We ran GGA-PBEsol on Gd4Fe3ReSi4 (I-42m) and found that its atomic volume is 18.0 Å³/atom.

We ran r²SCAN+SOC on PbTe (Pm-3m) (at 1.5 GPa) and found that its atomic volume is 30.5 Å³/atom. As measured, PbTe (Fm-3m) at ambient pressure has a volume of 33.73 Å³/atom (diffraction).